Calculated properties

Measurements on Y2O3 (Ia-3) find a formation enthalpy of -455.4 kcal/mol (cubic, 298 K). With BLYP, we obtain for cubic Y2O3 (Ia-3) an enthalpy of formation of -3.77 eV atom⁻¹.

With DFT-PBE, we obtain for YbB$_6$ (ytterbium hexaboride) (No. 221) an enthalpy of formation of -0.41 eV atom⁻¹.

Experimentally, SbI3 (R-3) has a formation enthalpy of -23 kcal/mol (BiI3 type, 298 K). With revPBE, we obtain for rhombohedral antimony triiodide (remark: it relaxed far from the starting structure) an enthalpy of formation of -0.37 eV atom⁻¹.

With rev-vdW-DF2, we obtain for LiSrAl$_3$N$_4$ (strontium lithium nitridoaluminate) (No. 2) an enthalpy of formation of -1.32 eV atom⁻¹.

Measurements on YCl3 (C2/m) find a formation enthalpy of -2.54 eV/atom (298 K). With DFT-r2SCAN, we obtain for YCl$_3$ (yttrium chloride) (No. 12) an enthalpy of formation of -2.62 eV atom⁻¹.

Calculations on perovskite lanthanum rhodate with SCAN yield an enthalpy of formation of -2.46 eV atom⁻¹.

Experimentally, Mo5Si3 (I4/mcm) has a formation enthalpy of -285 kJ/mol, or -0.369 eV/atom (298 K). Calculations on tetragonal Mo5Si3 (I4/mcm) with RPBE yield an enthalpy of formation of -0.38 eV atom⁻¹.

As measured, MnWO4 (P2/c) has a formation enthalpy of -2.2556 eV/atom (monoclinic, 298 K). With DFT-PBEsol, we obtain for hübnerite (manganese tungstate) an enthalpy of formation of -1.98 eV atom⁻¹.

In experiments on TiAg (P4/nmm), the formation enthalpy is -0.01658 eV/atom (powder, direct synthesis calorimetry). Calculations on B11 TiAg with OFR2 yield an enthalpy of formation of -0.07 eV atom⁻¹.

As measured, BaWO4 (I41/a) has a formation enthalpy of -1703 kJ/mol, or -2.942 eV/atom (298 K). With optB86b-vdW, we obtain for tetragonal barium tungstate an enthalpy of formation of -2.82 eV atom⁻¹.

As measured, FeWO4 (P2/c) has a formation enthalpy of -1155 kJ/mol, or -1.9951 eV/atom (298 K). Calculations on wolframite-type iron tungstate with HSEsol yield an enthalpy of formation of -2.05 eV atom⁻¹.

With PBE0, we obtain for Al$_2$SiO$_4$(OH)$_2$ (No. 62) an enthalpy of formation of -2.51 eV atom⁻¹.

Calculations on inyoite (CaB$_3$O$_3$(OH)$_5$·4H$_2$O) with DFT (LDA) yield an enthalpy of formation of -1.86 eV atom⁻¹.

Calculations on BaGa$_2$Si$_2$O$_8$ (No. 15) with r2SCAN+D4 yield an enthalpy of formation of -2.81 eV atom⁻¹.

Measurements on BaTe (Fm-3m) find a formation enthalpy of -269.6 kJ/mol. Calculations on NaCl-type barium telluride with B3LYP yield an enthalpy of formation of -2.15 eV atom⁻¹.

Calculations on jalpaite Ag$_3$CuS$_2$ with RPBE yield an enthalpy of formation of -0.05 eV atom⁻¹.